Q: What does rev-vdW-DF2, Reuss's bound, as under hydrostatic pressure give for niobium triselenide (NbSe3) (space group P21/m)?
A: The bulk modulus B0 is 41 GPa.

Q: What does optB88-vdW give for rock-salt PbSe (space group Fm-3m)?
A: The bulk modulus B0 is 50 GPa.
When PbSe (Fm-3m) is measured, the bulk modulus is 54.1 GPa.

Q: What does PBEsol, Reuss's bound, as under hydrostatic pressure give for stibnite Sb2S3 (space group Pnma)?
A: The bulk modulus B0 is 26 GPa.
In the lab, Sb2S3 (Pnma) shows a bulk modulus of 27.2 GPa (300 K, synchrotron powder XRD).

Task: estimate the r2SCAN+D4 result for BaFeSi4O10 (space group P4/ncc).
Answer: bulk modulus B0 92 GPa
Experimentally, it has a bulk modulus of 62 GPa (gillespite I (tetragonal), single crystal, isothermal, static compression).